crystal, space group, system, theory, remark, result, measured
cubic Pd2Si, #225, -, PBEsol, -, enthalpy of formation -0.66 eV atom⁻¹, Pd2Si (P-62m): formation enthalpy -240 kJ/mol (298 K)
tetragonal MoPd3, #139, -, r²SCAN, -, "bulk resistivity × MFP, directional mean 9.854 10⁻¹⁶ Ω m²; ab-plane ρ × λ 7.754 10⁻¹⁶ Ω m²; ρ × λ parallel to the c axis 21.50 10⁻¹⁶ Ω m²; ν_VRH 0.319; v_L (polycrystal) 5.542 km s⁻¹; isotropic aggregate V_S 2.856 km s⁻¹", -
hexagonal Li3P, -, (11-20) in-plane biaxial strain of -1%, r²SCAN, -, mean atomic volume 14.5 Å³ per atom, "unstrained Li3P (P63/mmc): volume 14.63 Å³/atom (167 K, diffraction)"
TaNbSi4, P4/mmm, -, PBEsol, -, DOS near E_F (about ±0.2 eV) 0.278 states/eV per atom; arithmetic mean of the Voigt and Reuss shear moduli 138.2 GPa; Hill-averaged Young's modulus 333.0 GPa; single-crystal elastic constant C11 268.9 GPa; single-crystal elastic constant C12 159.1 GPa; single-crystal elastic constant C13 107.1 GPa, -
tetragonal NbMo2, #139, -, PBEsol, without LO-TO splitting, highest phonon wavenumber at q = 0 (without LO–TO splitting) 261 cm⁻¹, -
hexagonal VTaB2, #187, lattice fixed to that of VTaC2, PBE, doubtful, DOS near E_F (about ±0.2 eV) 0.156 states/eV per atom, -
hexagonal MoWN2, #187, -, PBEsol, -, enthalpy of formation -0.41 eV atom⁻¹, -
antifluorite Li2Se, Fm-3m, -, PBEsol, -, theoretical minimum direct band gap 3.376 eV, -
sphalerite-type CdTe, -, (110) in-plane biaxial strain of -1%, PET-OMAD-S (machine-learned potential), -, mean atomic volume 33.9 Å³ per atom, unstrained CdTe (F-43m): volume 34.01 Å³/atom (diffraction)
Na2IF, P4/mmm, -, WC, doubtful: it includes the strain energy of another functional's geometry, formation energy referenced to the Fm-3m phases of NaI and NaF 323.7 meV per atom, -
trigonal InAlPSb, #156, -, PBE, doubtful: the gap is so narrow that the bands may be crossed or inverted, theoretical minimum direct band gap 0.032 eV, -
trigonal CaCd2P2, #164, (0001) in-plane biaxial strain of +2.4%, LDA, -, mean atomic volume 21.5 Å³ per atom, unstrained CaCd2P2 (P-3m1): volume 22.28 Å³/atom (diffraction)
hexagonal NbC, #194, -, r²SCAN, -, DOS near E_F (about ±0.2 eV) 0.416 states/eV per atom; arithmetic mean of the Voigt and Reuss shear moduli 134.5 GPa; Hill-averaged Young's modulus 352.2 GPa; single-crystal elastic constant C11 565.0 GPa; single-crystal elastic constant C12 179.8 GPa; single-crystal elastic constant C13 169.8 GPa, "NbC (B1, Fm-3m): shear modulus 188 GPa (300 K); NbC (Fm-3m): Young's modulus 580 GPa"
wurtzite ZnTe, -, -, LDA, -, mean atomic volume 27.0 Å³ per atom, volume 27.59 Å³/atom (diffraction)
rocksalt ZrN, -, P = 4 GPa, MACE-MPA-0 (machine-learned potential), -, mean atomic volume 12.1 Å³ per atom, ZrN (Fm-3m) at ambient pressure: volume 11.99 Å³/atom (diffraction)
trigonal PdCuSnSb, #156, -, PET-MAD-S 1.6 (machine-learned potential), -, mean atomic volume 19.7 Å³ per atom, -
CdZnS2, P-4m2, -1.2% biaxial strain in the (001) plane, PBEsol, -, Debye temperature from elastic constants 271.9 K, -
tetragonal YPS4, #82, lattice fixed to that of InPS4, r²SCAN, -, wavenumber of the lowest-lying optical phonon at the Brillouin zone centre (negative if imaginary) 47.72 cm⁻¹, -
zincblende ZnSe, -, (110) in-plane biaxial strain of +3%, PBEsol, -, density ρ 5.170 g/cc; mean distance to the closest neighbouring atom 2.457 angstrom; shortest Se–X distance (X in the first shell) 2.457 angstrom; largest Se–ligand distance in the first coordination shell 2.485 angstrom; strain perpendicular to the (110) plane -2.051 %, unstrained ZnSe (F-43m): density 5.26 g/cm³ (theoretical density)
tetragonal WRuRhAl, #99, -, r²SCAN, -, theoretical band gap 0.00 eV, -
Be2SeS, P-4m2, -, PBEsol, -, isotropic aggregate V_S 4.146 km s⁻¹; Debye temperature from elastic constants 547.8 K, -
trigonal Al2NP, #156, -, PBEsol, -, mean atomic volume 14.9 Å³ per atom, -
trigonal Ga2AlAs3, #156, -, PET-OMAD-S (machine-learned potential), -, Debye temperature from elastic constants 325.6 K, -
hexagonal Zr2RuC, #194, -, PBEsol, without LO-TO splitting, highest phonon wavenumber at q = 0 (without LO–TO splitting) 533 cm⁻¹, -
hexagonal TiTaAg2, #187, -, PET-OMAD-S (machine-learned potential), -, mean atomic volume 16.7 Å³ per atom, -
WMoNSi, Pmm2, -, r²SCAN, -, mean atomic volume 12.8 Å³ per atom, -
silver subfluoride (Ag2F), P-3m1, -, PBEsol, without LO-TO splitting, highest phonon wavenumber at q = 0 (without LO–TO splitting) 257 cm⁻¹, -
cubic Ru4TiAl3, #229, -, r²SCAN, -, enthalpy of formation -0.79 eV atom⁻¹, -
antiperovskite Ca3NSb, -, -, GW (G0W0@PBE), -, theoretical minimum direct band gap 1.151 eV, -
cubic KTaO3, #221, (001) in-plane biaxial strain of +1.5%, PBEsol, -, wavenumber of the lowest-lying optical phonon at the Brillouin zone centre (negative if imaginary) -136.7 cm⁻¹, -
half-Heusler HfNiSn, -, -, GW (G0W0@PBE), -, theoretical minimum direct band gap 1.869 eV, -
tetragonal IrRhAl2, #123, 1/1 superlattice, PET-OMat-S (machine-learned potential), -, mean atomic volume 13.6 Å³ per atom, -